Simulation summary

formula  symmetry  case  method  remark  result  experimental value
MoB3  R-3m  -  HSE03  -  electronic density of states near the Fermi level (within about 0.2 eV) 0.102 states/eV per atom  -
magnesium silicide MgSi  Cmcm  -  DFT-PBEsol  -  electronic density of states near the Fermi level (within about 0.2 eV) 0.337 states/eV per atom; average vF 7.808 10⁵ m/s; Drude ħω_p (rms average over x, y and z) 5.998 eV; direction-averaged ρλ 12.47 10⁻¹⁶ Ω m²  -
intermetallic BaIr2Cu  R3m  -2.4% (0001) biaxial strain  DFT (LDA)  -  electronic density of states near the Fermi level (within about 0.2 eV) 1.008 states/eV per atom; average vF 2.686 10⁵ m/s  -
L12 Pt3Ge  -  -  OFR2  -  electronic density of states near the Fermi level (within about 0.2 eV) 0.376 states/eV per atom; average vF 3.275 10⁵ m/s  -
strontium scandium ruthenium oxide Sr2ScRuO6  Fm-3m  using the Ba2ScRuO6 cell parameters  DFT-PBEsol  -  electronic density of states near the Fermi level (within about 0.2 eV) 0.275 states/eV per atom; near-EF spin polarization 29.14 %; highest spin moment of any atom 1.484 Bohr magnetons  unstrained Sr2ScRuO6 (P21/c): ordered moment 1.97 μB (for Ru, 3 K, neutron powder diffraction)
nickel boride Ni2B  I4/mcm  [001] axis strained by +2.4%, remaining dimensions unchanged  WC  -  electronic density of states near the Fermi level (within about 0.2 eV) 0.600 states/eV per atom  -
intermetallic TiAgAl2  Fm-3m  -  WC  -  electronic density of states near the Fermi level (within about 0.2 eV) 0.876 states/eV per atom; average vF 2.756 10⁵ m/s  -
iridium silicide Ir5Si  Cmmm  -  DFT (r2SCAN)  -  electronic density of states near the Fermi level (within about 0.2 eV) 0.780 states/eV per atom; shear modulus (VRH average) 144.4 GPa; Young's modulus (Voigt–Reuss–Hill average) 380.0 GPa; ν_VRH 0.316; isotropic aggregate VP 5.214 km s⁻¹; polycrystalline shear wave velocity 2.707 km s⁻¹  -
YIr2Sn  I4/mmm  -  DFT (r2SCAN)  -  electronic density of states near the Fermi level (within about 0.2 eV) 0.220 states/eV per atom; average vF 9.059 10⁵ m/s  -
TaSi2  Cmcm  on the lattice of HfSi2  DFT (LDA)  -  electronic density of states near the Fermi level (within about 0.2 eV) 0.443 states/eV per atom  -
MoCo8  I4/mmm  -  DFT (r2SCAN)  -  electronic density of states near the Fermi level (within about 0.2 eV) 0.989 states/eV per atom; near-EF spin polarization -16.69 %; highest spin moment of any atom 1.812 Bohr magnetons  -
In3RhGa2  Immm  -  r2SCAN+rVV10  -  electronic density of states near the Fermi level (within about 0.2 eV) 0.379 states/eV per atom  -
Heusler MnCo2Ti  -  -  DFT (r2SCAN)  doubtful  electronic density of states near the Fermi level (within about 0.2 eV) 0.349 states/eV per atom; average vF 4.155 10⁵ m/s; near-EF spin polarization 79.11 %; highest spin moment of any atom 3.406 Bohr magnetons  -
intermetallic HfIr3  Pm-3m  2 GPa  DFT (LDA)  -  electronic density of states near the Fermi level (within about 0.2 eV) 0.664 states/eV per atom; average vF 5.277 10⁵ m/s  -
intermetallic Hf2ZnNi3Al2  P-4m2  -  optB86b-vdW  -  electronic density of states near the Fermi level (within about 0.2 eV) 0.478 states/eV per atom  -
intermetallic Ca2Au  Cmce  +1% [100] uniaxial strain  DFT-PBEsol  -  electronic density of states near the Fermi level (within about 0.2 eV) 0.790 states/eV per atom; E_strain 0.067 meV/atom; uniaxial stress (+ tensile, − compressive) 0.156 GPa  -